Fe<sub>2</sub>BaP<sub>2</sub>I<sub>2</sub> in Immm, AFM, alternating (001) planes by PBEsol => N(E) within ~0.4 eV of E<sub>F</sub> 0.557 states/eV per atom, maximum local spin moment 1.222 μ_B, ΔE relative to the FM-initialized calculation 2.86 meV per Fe atom
TiSnS4 in P3m1 by GW (G₀W₀@PBE) => calculated bandgap 1.2 eV
NbTaCN in Pmm2, (010) biaxial strain, ε = +2.4% by r2SCAN => N(E) within ~0.2 eV of E<sub>F</sub> 0.545 states/eV per atom, ⟨v<sub>F</sub>⟩ 3.638 10⁵ m/s, energy relative to the unstrained structure 27.51 meV atom⁻¹, mean in-plane stress (negative in compression) 15.67 GPa
PtHfSe<sub>4</sub> in P2/m by PBE+D3(BJ) => shortest Hf–X distance (X in the first shell) 2.650 Å, longest Hf–neighbour distance in the first coordination sphere 2.669 Å
Mo<sub>2</sub>W<sub>3</sub>Nb in Amm2, uniaxial [010] strain of +2.25%, laterally clamped by PBEsol => energy relative to the unstrained structure 10.48 meV atom⁻¹, stress along the uniaxial loading direction (positive for tension) 9.630 GPa
NbTaTi<sub>2</sub>Si<sub>8</sub> in Cm by optB88-vdW (remark: doubtful: it includes the strain energy of another functional's geometry) => heat of formation -0.3 eV/atom
SiO<sub>2</sub> in Ima2, (001) biaxial strain, ε<sub>∥</sub> = +1.5%, ε<sub>⊥</sub> = 0 by Tersoff (force field) => energy relative to the unstrained structure 4.155 meV atom⁻¹, mean in-plane stress (negative in compression) 2.322 GPa
PtTi<sub>3</sub>Si<sub>4</sub> in P2<sub>1</sub>/m, -1.2% uniaxial deformation along [100] by PBE => mean atomic volume 15 Å3/atom
AlNaTe<sub>2</sub> in I4/mcm by PBE => calculated minimum direct band gap 1.251 eV
ScBN<sub>2</sub> in R-3m by PET-OMat-S (machine-learned potential) (remark: without LO-TO splitting) => highest-frequency Γ mode without LO–TO splitting 736 cm⁻¹
FeCrSc<sub>2</sub>B<sub>4</sub> in Pmmn by PBE => magnetic moment per atom 0.0 μ_B/atom
Al2AsP in P3m1, -1.5% biaxial strain in the (10-10) plane by PBE => static k value 11
NiCo<sub>2</sub>IrGe<sub>4</sub> in P4/mmm by PET-OMat-S (machine-learned potential) (remark: without LO-TO splitting) => highest-frequency Γ mode without LO–TO splitting 223 cm⁻¹
Tl<sub>2</sub>As<sub>2</sub>SnS<sub>6</sub> in P-3, +0.5% uniaxial deformation along [0001] by PBE => lattice parameter along the a axis 6.762 Å, cell length c 7.531 Å, mass per unit volume 4.842 g/cc, mean nearest-neighbor separation 2.480 Å, shortest Tl–X distance (X in the first shell) 3.214 Å, longest Tl–neighbour distance in the first coordination sphere 3.604 Å; vs experiment: unstrained Tl2As2SnS6 (P-3): a = 6.68, c = 7.164 Å; unstrained Tl2As2SnS6 (erniggliite, P-3): density 5.24 g/cm³ (X-ray density)
MnMoO<sub>4</sub> in Cmmm by PBE => mean atomic volume 11 Å3/atom; vs experiment: MnMoO4 (C2/m): volume 14.23 Å³/atom (diffraction)
Mg2OsH6 in Fm-3m, +2% biaxial strain in the (111) plane by SevenNet-0 (machine-learned potential) => mean atomic volume 8 Å3/atom